Calculated properties

We ran Stillinger-Weber (force field) on ordered Cd<sub>0.5</sub>Hg<sub>0.5</sub>S (P-4m2, #115) (-2.25% (001) biaxial strain) (remark: without LO-TO splitting) and found that its highest phonon wavenumber at q = 0 (without LO–TO splitting) is 375 cm^-1.

We ran DFT (PBE) on dhcp palladium (P6<sub>3</sub>/mmc, #194) and found that its lowest zone-centre optic mode frequency (negative when imaginary) is 50.93 cm^-1.

When CaPt2Al9 (P6/mmm) (+1% biaxial strain in the (0001) plane) is calculated with DFT (PBE), the unit-cell parameter a is 8.294 Å, the unit cell dimension c is 3.896 Å, the ρ is 4.816 g cm⁻³, the ⟨d<sub>NN</sub>⟩ is 2.647 Å, the smallest first-neighbour distance of calcium is 3.487 Å and the distance from Ca to its farthest first-shell neighbor is 3.487 Å.

When Cs2KSbI6 (Fm-3m) is calculated with r2SCAN meta-GGA, the m<sub>e</sub>* is 0.42 m0.

When RhCu2Al (P4/mmm) is calculated with revTPSS, the volume per atom is 12.4 Å^3/atom.

When SnSe (Pnma) is measured, the smallest direct gap is 1.07 eV (orthorhombic (GeS-type, Pnma), single crystal, 20 K, photoreflectance). When α-tin monoselenide (Pnma, #62) is calculated with r2SCAN+rVV10 (remark: doubtful), the calculated minimum direct band gap is 1.172 eV.

We ran DFT-LDA on boron phosphide (P-6m2, #187) (+2% (0001) biaxial strain) and found that its strain energy is 19.83 meV atom⁻¹ and its average in-plane normal stress (+ tensile, − compressive) is 9.941 GPa.

We ran HSE06 hybrid DFT on a sheet of HfZrS4 (+2% biaxial strain in its plane) and found that its conduction band minimum below the vacuum level is 4.97 eV.

We ran PET-OMat-S (machine-learned potential) on TaSi<sub>3</sub>Ge<sub>4</sub> (P-43m, #215) and found that its bulk modulus is 68 GPa.

We ran revPBE on Sc<sub>2</sub>Ru<sub>3</sub>Cu<sub>3</sub>C<sub>2</sub> (P4mm, #99) and found that its DOS within ~0.2 eV of E<sub>F</sub> is 0.424 states/eV per atom.

We ran LAK on La2MoN2O2 (P-6m2) (at 10 GPa) and found that its calculated bandgap energy is 0.00 eV.

We ran rigid-ion Morse (force field) on Mg<sub>3</sub>Zr<sub>2</sub>O<sub>7</sub> (Cmc2<sub>1</sub>, #36) and found that its volume per atom is 11.6 Å^3/atom.